Computed values

C4H5ClN2O4 (space group P21/c), under 4.5 GPa pressure | HSE06+D3 | atomic volume: 9 A^3/atom; vs experiment: C4H5ClN2O4 (P21/c) at ambient pressure: volume 10.63 Å³/atom (294 K, diffraction)
Nb3Cu (space group Cmmm) | SevenNet-0 (machine-learned potential) | atomic volume: 17 A^3/atom
TaCo3 (space group P63/mmc) | SevenNet-0 (machine-learned potential) | atomic volume: 12 A^3/atom; vs experiment: TaCo3 (Pm-3m): volume 12.36 Å³/atom (diffraction)
ordered Cs0.5Li0.5Sn2Cl5 (space group I422) | MACE-MPA-0 (machine-learned potential) | atomic volume: 30 A^3/atom
SrPtGa2Si (space group I4mm) | DFT-PBEsol | atomic volume: 19 A^3/atom
Sr4Pt3P (space group Pmm2) | rMS-RPBEl | atomic volume: 28 A^3/atom
ordered Zr0.75Ti0.25PtPd2 (space group I4/mmm) | GAM | atomic volume: 16 A^3/atom
InZrN2 (space group Imma) | MACE-MPA-0 (machine-learned potential) | atomic volume: 13 A^3/atom